Simulation summary

## MoMnZnAl9 in P-6m2
PBE results
V/N: 16 A^3/atom

## alpha-trisilicon tetranitride in #159
PET-OMat-S (machine-learned potential) results
E<sub>f</sub>: -1.2 eV/atom
measured: formation enthalpy = -828.7 kJ/mol (powder, 298.15 K, fluorine combustion calorimetry)

## Ni<sub>2</sub>PCl in #115, (110) in-plane biaxial strain of +1.6%
PBE results
strain energy: 2.408 meV per atom
mean in-plane stress (negative in compression): 1.523 GPa

## TlSe-type InGaSe<sub>2</sub>, (110) in-plane biaxial strain of +1.5%
HSE06 results
calculated smallest direct gap: 0.388 eV